Calculated properties

Calculations on BC8 Si with PBE yield an incompressibility of 85 GPa. As measured, Si (Ia-3) has a bulk modulus of 117 GPa (Si-III (bc8), pressure derivative fixed at 5, compression).
Calculations on a nanosheet of SnSSe with PBEsol+D3(BJ) (remark: doubtful) yield a conduction band minimum below the vacuum level of 5.51 eV.
Calculations on Sr3Hf2SnO9 [P-3m1, trigonal] (-1.6% (0001) biaxial strain) with WC yield an orientationally averaged effective hole mass (harmonic average) of 1.173 m₀.
With HSEsol, we obtain for Ga5AlN6 [R3, rhombohedral] a theoretical bandgap of 3.32 eV.
Calculations on Ge5C3 [P-43m, cubic] (under uniaxial strain of -2% in the [001] direction) with PET-OMat-S (machine-learned potential) yield a lowest Γ-point phonon frequency excluding acoustic modes (imaginary reported as negative) of 137.4 cm-1.
With PBE+D3, we obtain for Ga4Se3S [P3m1] a theoretical direct band gap of 0.880 eV.
With GFN1-xTB (tight binding), we obtain for Ti4CN3 [Pmmm, orthorhombic] (+1.5% (001) biaxial strain) a strain energy of 6.005 meV per atom and a mean in-plane normal stress in the tension-positive convention of 6.147 GPa.
Calculations on PtPdSe4 [P2_1/c, monoclinic] (under uniaxial strain of +2% in the [001] direction) with rev-vdW-DF2 yield a length of lattice vector a of 7.605 angstrom, a unit-cell parameter b of 5.797 angstrom, a c-axis length of 6.033 angstrom, a mass per unit volume of 7.711 g/cm³, a nearest-neighbor distance averaged over all atoms of 2.457 angstrom and a min. Pt–1NN distance of 2.471 angstrom.
Calculations on PbMn2SeTe2 [Imm2, orthorhombic] with LDA yield a net spin moment of 1.66 μB per atom.
Calculations on GeAl2SnO6 [R3] with BLYP yield a theoretical bandgap of 1.21 eV.
With PBE, we obtain for RbNbO3 [P4mm, tetragonal] a V/N of 16.9 Å³/atom. Experimentally, RbNbO3 (P-1) has a volume of 17.27 Å³/atom (diffraction).
With PET-OMAD-S (machine-learned potential), we obtain for TaNbP2 [P-6] a ΔHf of -0.43 eV per atom.
Calculations on In2AlP3 [P3m1, trigonal] (using the In2AlAs3 cell parameters) with r2SCAN yield a nearest-neighbor distance averaged over all atoms of 2.537 angstrom and an average P-site bond length (4 nearest neighbors) of 2.584 angstrom.
With SevenNet-0 (machine-learned potential), we obtain for Al2AsSb [R3m, rhombohedral] (+2.4% (10-10) biaxial strain) a V/N of 27.3 Å³/atom.
Calculations on WMoSe2Te2 [P3m1, trigonal] (-1% (0001) biaxial strain) with PBE+D3(BJ) (remark: doubtful: the k-points may have missed a band edge, or a crossing of bands) yield a me* of 0.45 m₀.
Calculations on Al5PAs4 [I-4m2] with PBEsol yield a ΔHf of -0.46 eV per atom.